First-principles data

compound  space group  system  experiment  method  remark  result
GaAlPSb  Pmm2, orthorhombic  -  -  rSCAN  -  hole effective mass m$_h$* harmonically averaged over directions 0.180 m0
SnWO5  Amm2  -  -  MACE-MPA-0 (machine-learned potential)  -  lowest Γ-point phonon frequency excluding acoustic modes (imaginary reported as negative) -60.70 cm⁻¹
PbSnSe$_2$  R$\bar{3}$m, rhombohedral  +1.2% uniaxial strain along [11-20]  -  DFT (r2SCAN)  -  strain energy 0.779 meV/atom; stress along the uniaxial loading direction (positive for tension) 0.725 GPa
Pb$_3$ZrTi$_2$O$_9$  P4mm, tetragonal  +2% uniaxial strain along [110]  -  DFT-PBE  -  conduction-band effective mass 0.94 m0
LaCoAl$_4$  Pmma, orthorhombic  -  volume 18.40 Å³/atom (diffraction)  DFT-PBEsol  -  cell volume per atom 17.7 Å³/atom
Tl$_3$NSe$_3$  R3m, rhombohedral  -  -  DFT-PBE  -  cell volume per atom 27.7 Å³/atom
MgZn$_3$S$_2$Se$_2$  P3m1, trigonal  +3% uniaxial strain along [1-100]  -  DFT-PBEsol  -  conduction-band effective mass 0.15 m0
CdHgSTe  P3m1  -1% biaxial strain in the (0001) plane  -  Stillinger-Weber (force field)  without LO-TO splitting  top zone-centre optical mode 333 cm⁻¹
FeSi-type RuGe  -  -  a = 4.846 Å (FeSi type, x-ray diffraction)  DFT (r2SCAN)  -  unit cell dimension a 4.857 Å; D$_{calc}$ 10.07 g/cc; nearest-neighbor distance averaged over all atoms 2.451 Å; d$_{min}$(Ru–first shell) 2.451 Å; longest Ru bond length in the first coordination shell 2.475 Å
WSSe  -  free-standing 2D crystal, +1.6% biaxial strain in its plane  -  CHGNet 0.3.0 (machine-learned potential)  -  strain energy 6.118 meV/atom; average in-plane stress (tensile positive) 1.958 N/m
HgZnSSe  R3m, rhombohedral  +2% biaxial strain in the (0001) plane  -  Stillinger-Weber (force field)  -  lowest Γ-point phonon frequency excluding acoustic modes (imaginary reported as negative) 74.76 cm⁻¹
ZrTaSnSe$_6$  P3m1, trigonal  -  -  DFT (LDA)  doubtful: it includes the strain energy of another functional's geometry  formation energy -0.79 eV/atom
IrAgGa$_6$  P$\bar{6}$m2, hexagonal  at 4 GPa  -  DFT (LDA)  -  average DOS within approximately ±0.2 eV of the Fermi level 0.384 states/eV per atom
MgSn$_3$Cd$_2$O$_6$  P4mm, tetragonal  -  -  DFT (r2SCAN)  -  conduction-band effective mass 1.19 m0
alpha-GeTe  R3m  +2.25% biaxial strain in the (0001) plane, other dimensions held  unstrained GeTe (R3m): optical gap 0.5 eV  GW (G₀W₀@PBE)  -  theoretical VBM–CBM gap 0.88 eV
Nb$_4$ZrCN$_4$  R3m, rhombohedral  at 7.5 GPa  -  DFT (r2SCAN)  -  average DOS within approximately ±0.2 eV of the Fermi level 0.426 states/eV per atom
WMo  Cmme, orthorhombic  +1.5% biaxial strain in the (001) plane  -  EAM (force field)  -  cell volume per atom 16.1 Å³/atom
H2CdGeO4  Pm  -0.5% biaxial strain in the (001) plane  -  DFT-PBEsol  -  unit cell dimension a 4.554 Å; b-axis lattice constant 3.018 Å; c-axis length 5.165 Å; D$_{calc}$ 5.878 g/cc; nearest-neighbor distance averaged over all atoms 1.398 Å; longest Cd bond length in the first coordination shell 2.784 Å
V$_3$Rh  Pm$\bar{3}$n, cubic  -  volume 13.54 Å³/atom (diffraction)  DFT-PBE  -  cell volume per atom 13.6 Å³/atom
YSc2N3  P-3m1  +2% biaxial strain in the (10-10) plane, other dimensions held  -  DFT-PBEsol  -  nearest-neighbor distance averaged over all atoms 2.301 Å; d$_{min}$(Y–first shell) 2.387 Å; longest Y bond length in the first coordination shell 2.400 Å
MgCdZn$_2$O$_4$  P3m1, trigonal  -0.5% biaxial strain in the (0001) plane  -  DFT (LDA)  -  hole effective mass m$_h$* harmonically averaged over directions 0.373 m0
CsCl-type RhIn  Pm-3m  -  -  DFT-PBEsol  -  compression modulus 175 GPa
Ti$_2$NbVSi$_4$  Pmmm, orthorhombic  -  -  DFT-PBE  -  longest Si bond length in the first coordination shell 2.946 Å
Ba$_2$LaTaO$_6$  C2/m, monoclinic  -  -  DFT-PBEsol  -  compression modulus 132 GPa